Computed values

GGA-PBE run on ordered Cd0.5Zn0.5S (P3m1), +3% equibiaxial strain in (0001) finished: effective mass of electrons = 0.14 m0
GGA-PBEsol run on AlMn3 (I4/mmm), +2% equibiaxial strain in (001) finished: lattice parameter along the a axis = 3.827 Å, calculated density = 6.623 g/cc, nearest-neighbor distance averaged over all atoms = 2.521 Å, shortest Al–neighbor distance in the first coordination shell = 2.521 Å, longest Al–neighbour distance in the first coordination sphere = 2.706 Å, ε⊥ (normal to the (001) plane) = -3.416 %
r²SCAN run on SiGe (P21/m), +2.4% biaxial strain in the (001) plane (remark: without LO-TO splitting) finished: maximum zone-center phonon frequency (no LO-TO splitting) = 477 1/cm; vs measured: Si0.5Ge0.5 (diamond-type random alloy, Fd-3m): highest zone-centre phonon = 490 cm⁻¹ (film, 300 K, Raman scattering)
SCAN run on Y2GeSiO7 (Cm) finished: calculated Eg^dir = 4.895 eV
PET-OMat-S (machine-learned potential) run on Ni2FeMn (Imm2), +0.5% equibiaxial strain in (100) finished: V/N = 11 Å^3/atom
LDA run on MoP (P6_3/mmc), P63/mmc starting geometry (remark: doubtful: it includes the strain energy of another functional's geometry) finished: relative energy E_rel vs. the WC-type polymorph = 23.67 meV/atom
GGA-PBE run on AlScMgO4 (R3m), (0001) in-plane biaxial strain of +1.5%, no out-of-plane cell relaxation finished: calculated Eg = 4.0 eV
LDA run on cubic ZrSrO3 finished: calculated Eg^dir = 3.524 eV
SevenNet-l3i5 (machine-learned potential) run on NiMnCa2O6 (P4/mmm) finished: V/N = 11 Å^3/atom
GGA-PBE run on CrCo2Al (Fm-3m), +2.4% biaxial strain in the (001) plane finished: net magnetic moment μ = 0.8 μ_B/atom; vs measured: unstrained CrCo2Al (Fm-3m): saturation moment per atom = 0.388 μB (at 4.2 or 5 K)
HSE06+D3(BJ) run on SiO2 (P6_422), -0.8% equibiaxial strain in (0001) finished: calculated Eg = 7.5 eV; vs measured: unstrained SiO2 (amorphous): band gap = 8.8 eV (photoconductivity threshold taken as the gap)
MACE-MPA-0 (machine-learned potential) run on NbV2CN2 (Pm) finished: bulk modulus B = 270 GPa
PET-OMat-S (machine-learned potential) run on Sr2Zr2Se3Te3 (Amm2) finished: enthalpy of formation = -1.3 eV per atom
PET-OMat-S (machine-learned potential) run on MgAg6 (I4/mmm), -1% uniaxial strain along [100] finished: V/N = 18 Å^3/atom
r²SCAN run on GaAlCO (R3m), under 20 GPa pressure finished: frequency of the lowest Γ-point optical mode (negative values denote imaginary frequencies) = 153.5 1/cm
SCAN run on WHfSi4 (Amm2) finished: calculated Eg = 0.0 eV
rev-vdW-DF2 run on CdSn2ZnO4 (P4mm) finished: enthalpy of formation = -1.1 eV per atom
MACE-MPA-0 (machine-learned potential) run on Sn3Ag5Au4 (P3m1) finished: enthalpy of formation = 0.0 eV per atom
PBE+U run on Mn3Li2SbO8 (P31c) finished: lattice parameter along the a axis = 6.013 Å, lattice constant c = 9.787 Å
PET-OMat-S (machine-learned potential) run on AlIn4GaTe3Se3, sheet, -0.75% biaxial strain in its plane finished: E(ε) − E(0) = 0.850 meV/atom, mean in-plane stress (σxx + σyy)/2 (negative in compression) = -0.492 N/m
r²SCAN run on LaZrBr2, sheet, +2.4% biaxial strain in its plane finished: calculated Eg = 0.0 eV
PBEsol+D3(BJ) run on ordered In0.125Ga0.75Al0.125N (Cm), uniaxial [100] strain of +3% finished: hole effective mass (harmonic mean over directions) = 0.485 m0
GGA-PBE run on NbP (I4_1md) finished: lattice parameter along the a axis = 3.344 Å, lattice constant c = 11.46 Å, calculated density = 6.422 g/cc, nearest-neighbor distance averaged over all atoms = 2.544 Å; vs measured: a = 3.334, c = 11.378 Å (β, NbAs type), density = 6.5 g/cm³ (tetragonal, 298 K)
GGA-PBEsol run on anatase-type SnO2 finished: ΔE relative to C2221 = -378.0 meV/atom